magnesium selenite (space group Pnma) | HSE06 hybrid DFT | volume 11.4 Å³ per atom
In4IrBa (space group Pmma) | PET-OMat-S (machine-learned potential) | volume 26.2 Å³ per atom [observed: volume 25.03 Å³/atom (273 K, diffraction)]
Al2Ni2CoTi (space group Cmmm) | r2SCAN meta-GGA | volume 12.1 Å³ per atom
CuFeNb3 (space group Fmmm) | r2SCAN meta-GGA | volume 15.9 Å³ per atom
Y2Fe2CSi2 (space group C2/m) | DFT (PBEsol) | volume 14.9 Å³ per atom
CaIrO3-type magnesium metagermanate | MACE-MPA-0 (machine-learned potential) | volume 9.4 Å³ per atom [observed: MgGeO3 (C2/c): volume 10.88 Å³/atom (293 K, diffraction)]
In5HfLu2 (space group Cmmm) | HSE12+SOC | volume 23.5 Å³ per atom
moganite (SiO2) (space group C2/c) | rigid-ion Morse (force field) (remark: doubtful) | volume 12.1 Å³ per atom [observed: volume 12.67 Å³/atom (298 K, diffraction)]
Sn4PtIrCa2 (space group Amm2) | BLYP | volume 24.9 Å³ per atom
GaZn2Ca3 (space group P4/mmm) | PET-OMat-S (machine-learned potential) | volume 25.0 Å³ per atom
Sn2Pb3Cd5Se4Te6 (space group C2) | r2SCAN meta-GGA | volume 29.3 Å³ per atom
Co8Ti (space group I4/mmm) | DFT (PBEsol) | volume 10.7 Å³ per atom
Ti4Pt2SiGe3 (space group Amm2) | DFT (PBEsol) | volume 15.2 Å³ per atom
Sn3Ge3SeS3Te2 (space group Cm) | DFT (PBEsol) | volume 24.3 Å³ per atom
Ge6TeSe5 (space group Cm) | PET-MAD-S 1.6 (machine-learned potential) (remark: doubtful: it relaxed to a cell whose proportions differ from the given one's by over 8%) | volume 24.5 Å³ per atom
Cs2MgCdSb2 (space group P-4m2) | mBEEF | volume 37.5 Å³ per atom
CoRu3Sc4 (space group I4/mmm) | SevenNet-0 (machine-learned potential) | volume 16.3 Å³ per atom
WSeO6 (space group P312) | MACE-MPA-0 (machine-learned potential) | volume 10.9 Å³ per atom
Cu4Y4O4Se3S (space group I4mm) | r2SCAN meta-GGA | volume 16.1 Å³ per atom
Cu4Co3 (space group Imm2) | MEAM (force field) | volume 11.7 Å³ per atom
AgPS (space group Pnma) | r2SCAN meta-GGA | volume 20.8 Å³ per atom
Sn5GeSi6N16 (space group P1) | r2SCAN meta-GGA | volume 13.0 Å³ per atom
InAu2Zr2 (space group P42/mnm) | SOGGA11 | volume 20.6 Å³ per atom
Al2ScAg3O6 (space group C2/m) | PBEsol+D3(BJ) | volume 11.5 Å³ per atom
CdCu2GeS3Te (space group Cm) | PET-OMAD-S+D3(BJ) (machine-learned potential) | volume 20.5 Å³ per atom
SnAg3 (space group Cmcm) | PET-OMat-S (machine-learned potential) | volume 19.9 Å³ per atom [observed: SnAg3 (Pmmn): volume 18.49 Å³/atom (diffraction)]
SnO2 (space group P6322) | HSE06 hybrid DFT | volume 24.8 Å³ per atom [observed: SnO2 (P42/mnm): volume 11.92 Å³/atom (diffraction)]
In3Mg8 (space group C2/m) | r2SCAN meta-GGA | volume 22.3 Å³ per atom
Ca2PbSrBa4Se6S2 (space group P1) | HSE06 hybrid DFT | volume 31.4 Å³ per atom
Pb4MgS4Se (space group Imm2) | PET-MAD-S 1.6 (machine-learned potential) | volume 25.7 Å³ per atom
InCuAg2S4 (space group I-4) | PET-OMAD-S (machine-learned potential) | volume 21.4 Å³ per atom
HfBa2S2Se2 (space group I4/mmm) | DFT (PBEsol) | volume 28.0 Å³ per atom